Experiment gives undoped MoO3 (Pnma) a band gap of 2.9 eV (crystalline).
Q: What does DFT-PBEsol give for neutral F in an interstitial position in MoO3 (molybdenum trioxide) [#52] (32-atom simulation cell)?
A: The computed maximum bandgap in the neighbourhood of the Fermi energy is 1.656 eV and the computed ε(lowest unoccupied) − ε(highest occupied) is 0.000 eV.

Task: estimate the DFT-HSE06 result for Bi replacing Se (site 1 of 3) in La3CuSnSe7 [#173] (site fraction 1/14).
Answer: computed maximum bandgap in the neighbourhood of the Fermi energy 1.432 eV, computed ε(lowest unoccupied) − ε(highest occupied) 0.000 eV, total spin magnetic moment of the cell 1 Bohr magnetons and maximum spin magnetic moment on a single atom 0.298 Bohr magnetons

Task: estimate the DD-RSH-CAM result for Pt substituting for Ni in BaNiO3 [P63mc] (1 in 6).
Answer: computed maximum bandgap in the neighbourhood of the Fermi energy 4.154 eV and computed ε(lowest unoccupied) − ε(highest occupied) 4.154 eV

Task: estimate the HISS result for O replacing F (site 2 of 2) in LiVF6 [#12] (O doping level: 16.7%) (remark: doubtful: it relaxed to a cell whose proportions differ from the given one's by over 8%).
Answer: computed maximum bandgap in the neighbourhood of the Fermi energy 3.778 eV, computed ε(lowest unoccupied) − ε(highest occupied) 3.778 eV, total spin magnetic moment of the cell 1 Bohr magnetons and maximum spin magnetic moment on a single atom 0.896 Bohr magnetons

Q: What does DFT-HSE06 give for Ga replacing Zn (site 4 of 4) in Cd3Zn4Te7 [#160] (Ga doping level: 8.33%) (remark: doubtful: the k-mesh, or the interpolation on it, may be too coarse)?
A: The computed maximum bandgap in the neighbourhood of the Fermi energy is 1.096 eV.

As measured, undoped Ge0.8Si0.2 (diamond, random alloy, Fd-3m) has a band gap of 0.85 eV (300 K).
Task: estimate the DFT-r2SCAN result for a neutral Si-site vacancy in Ge4Si [#141] (50-atom simulation cell).
Answer: computed maximum bandgap in the neighbourhood of the Fermi energy 0.363 eV and computed ε(lowest unoccupied) − ε(highest occupied) 0.000 eV

Q: What does DD-r²SCANH give for La2Si2O7 (lanthanum disilicate) [#1]?
A: The computed maximum bandgap in the neighbourhood of the Fermi energy is 7.650 eV and the computed ε(lowest unoccupied) − ε(highest occupied) is 7.650 eV.

Task: estimate the DFT-r2SCAN result for Se replacing S in RbTlS2O8 [#155] (site fraction 1/8).
Answer: computed maximum bandgap in the neighbourhood of the Fermi energy 2.622 eV and computed ε(lowest unoccupied) − ε(highest occupied) 2.622 eV

Task: estimate the optB88-vdW result for β-yttrium disilicate [#12].
Answer: computed maximum bandgap in the neighbourhood of the Fermi energy 4.915 eV and computed ε(lowest unoccupied) − ε(highest occupied) 4.915 eV

Q: What does B1WC give for ScIn2AlN4 [P2/m]?
A: The computed maximum bandgap in the neighbourhood of the Fermi energy is 2.029 eV and the computed ε(lowest unoccupied) − ε(highest occupied) is 2.029 eV.

Task: estimate the evGW0@r²SCAN result for Pb replacing In in tetragonal Rb2KInF6 (site fraction 1/4) (remark: doubtful).
Answer: computed maximum bandgap in the neighbourhood of the Fermi energy 3.902 eV

Experimentally, undoped YVO4 (I41/amd) has a band gap of 3.5 eV.
Task: estimate the HISS result for Bi replacing Y in scheelite-type yttrium orthovanadate (Bi doping level: 25%).
Answer: computed maximum bandgap in the neighbourhood of the Fermi energy 4.571 eV and computed ε(lowest unoccupied) − ε(highest occupied) 4.571 eV

Q: What does DFT-HSE06 give for In replacing Cd in Cs3CdCl5 [#140] (site fraction 1/4)?
A: The computed maximum bandgap in the neighbourhood of the Fermi energy is 2.491 eV, the computed ε(lowest unoccupied) − ε(highest occupied) is 1.193 eV, the total spin magnetic moment of the cell is 1 Bohr magnetons and the maximum spin magnetic moment on a single atom is 0.310 Bohr magnetons.

Q: What does DD-RSH-CAM give for K2CdGeO4 [#82]?
A: The computed maximum bandgap in the neighbourhood of the Fermi energy is 6.098 eV and the computed ε(lowest unoccupied) − ε(highest occupied) is 6.098 eV.

Q: What does PBEsol+D3 give for Br replacing Se (next to 3 In) in In3GaSe2S2 [#6] (Br doping level: 12.5%)?
A: The computed maximum bandgap in the neighbourhood of the Fermi energy is 0.515 eV and the computed ε(lowest unoccupied) − ε(highest occupied) is 0.000 eV.

Task: estimate the DFT-HSE06 result for AgFeF4 [Cmcm] (remark: not the ground state).
Answer: computed maximum bandgap in the neighbourhood of the Fermi energy 3.061 eV, computed ε(lowest unoccupied) − ε(highest occupied) 3.061 eV and maximum spin magnetic moment on a single atom 4.252 Bohr magnetons